DFT results

PBEsol predicts that TlPo (Fm-3m, no. 225) has a volume of 33.3 Å³/atom.
PBEsol predicts that ullmannite-type PdSbTe has a volume of 23.2 Å³/atom. As measured, it has a volume of 23.27 Å³/atom (diffraction).
r2SCAN+rVV10 gives β-cuprous thiocyanate (P6₃mc, no. 186) a volume of 16.6 Å³/atom. In the lab, CuSCN (Pbca) shows a volume of 16.53 Å³/atom (diffraction).
HSE06 gives antifluorite dicalcium silicide a volume of 30.8 Å³/atom.